DFT results

ZrPtO4 (I41md, #109)
functional: PBEsol
E_form: -1.9 eV per atom

SrZrCu2Zn2 (P-3m1, #164), cell parameters taken from SrZrPt2Zn2
functional: LDA
calculated energy band gap: 0.0 eV

TiGe3O8 (P-4m2, #115)
functional: PET-OMAD-S (machine-learned potential)
volume: 22 A^3/atom

ZrAl7 (Fm-3m)
functional: r2SCAN
remark: doubtful
density of electronic states g(E) within roughly 0.2 eV on either side of the Fermi level: 0.548 states/eV per atom

zinc-blende gallium(III) nitride (F-43m, #216), +1.5% uniaxial strain parallel to [111]
functional: PBEsol
E_strain: 2.773 meV per atom
uniaxial stress σ (positive in tension): 5.303 GPa

Cu2Al2Te2SeS (P1)
functional: r2SCAN
m_e*: 0.17 mₑ

Rb2InGaH4 (Amm2, #38)
functional: PBEsol
θ_D from elastic constants: 198.5 K

InGa2P3 (Cmc21), -1.2% biaxial strain in the (100) plane
functional: r2SCAN
calculated minimum vertical band gap: 1.533 eV

NaBiSSe (R3m)
functional: evGW@r2SCAN
calculated minimum vertical band gap: 2.360 eV

Sc2AlGaN4 (C2/m, #12), (001) biaxial strain, ε = +1.2%
functional: r2SCAN
distance from N to its farthest first-shell neighbor: 2.238 angstrom
strain perpendicular to the (001) plane: -0.981 %

Sc4As3Se (Cmmm)
functional: PET-MAD-S 1.6 (machine-learned potential)
volume: 21 A^3/atom

NaAsTe2 (R3m, #160)
functional: AK13
orientationally averaged electronic relative permittivity ε_r,∞: 13.99
isotropically averaged refractive index n(λ → ∞): 3.741

Be2SnGeP2As2 (C2)
functional: HSE06
E_form: -0.3 eV per atom

MgZn3STe2Se (Pmm2, #25)
functional: MGGAC
m_e*: 0.24 mₑ

ScAu2Cd (Fm-3m, #225)
functional: WC
density of electronic states g(E) within roughly 0.2 eV on either side of the Fermi level: 0.518 states/eV per atom
mean carrier speed at the Fermi energy: 6.982 10⁵ m/s

PbZnBr2I2 (C2/m, #12)
functional: MACE-MPA-0+D3(BJ) (machine-learned potential)
compression modulus: 17 GPa

In4PSb3 (R3m)
functional: r2SCAN+SOC
volume: 33 A^3/atom

MoPt3 (R-3m)
functional: r2SCAN
density of electronic states g(E) within roughly 0.2 eV on either side of the Fermi level: 0.770 states/eV per atom
mean carrier speed at the Fermi energy: 5.664 10⁵ m/s

KRhO2 (Fd-3m, #227)
functional: PBEsol
lowest optical phonon frequency at Γ (imaginary shown as negative): 151.5 cm^-1
orientationally averaged electronic relative permittivity ε_r,∞: 7.662
mean phonon thermal conductivity κ_ph at a temperature of 300 K: 21.81 W m⁻¹ K⁻¹
average lattice thermal conductivity of the isotopically pure crystal at room temperature: 22.35 W m⁻¹ K⁻¹
isotropically averaged refractive index n(λ → ∞): 2.768
birefringence Δn (n_e − n_o): 0.000

Cu3AsS4 (P-43m, #215), -2% uniaxial strain parallel to [110]
functional: r2SCAN
mass density: 4.530 g cm⁻³
⟨d_NN⟩: 2.265 angstrom
shortest bond length from As to its first coordination sphere: 2.284 angstrom
distance from As to its farthest first-shell neighbor: 2.302 angstrom
⟨ε_⊥⟩: 0.644 %
observed: unstrained Cu3AsS4 (enargite, Pmn21): density 4.37 g/cm³

IrAsSe (P213, #198)
functional: WC
calculated energy band gap: 1.4 eV

RbMgInCl6 (P312, #149), cell parameters taken from RbMgBiCl6
functional: PBEsol
low-frequency dielectric constant: 7

AgCu2Bi (Pmmn, #59)
functional: WC
E_form: 0.2 eV per atom

VCo2Zn (P4/mmm, #123), under +3% shear between [110] and [001]
functional: r2SCAN
lowest optical phonon frequency at Γ (imaginary shown as negative): 180.2 cm^-1

Ba4SeS2Te (Pmmm, #47), +0.5% uniaxial strain parallel to [001]
functional: r2SCAN
low-frequency dielectric constant: 16

CuHg2InS4 (Cm, #8), cell parameters taken from CuHg2InSe4
functional: MACE-MPA-0 (machine-learned potential)
remark: doubtful: this method may have relaxed the cell to another structure than the given one; without LO-TO splitting
top zone-centre optical mode: 268 cm^-1

CsPdO6Br (P312, #149)
functional: LDA
E_form: -0.6 eV per atom

Ra2LaOsO6 (Fm-3m)
functional: r2SCAN+rVV10
remark: not the ground state
calculated energy band gap: 0.7 eV

AlSiS (R-3m)
functional: r2SCAN+rVV10
volume: 21 A^3/atom

Cu2GaBiO6 (R3, #146)
functional: SevenNet-0 (machine-learned potential)
compression modulus: 135 GPa

zinc-blende ZnSe (F-43m)
functional: AM05
volume: 23 A^3/atom
observed: volume 22.76 Å³/atom (diffraction)

CsAgS (P-6m2)
functional: PBEsol
θ_D from elastic constants: 205.2 K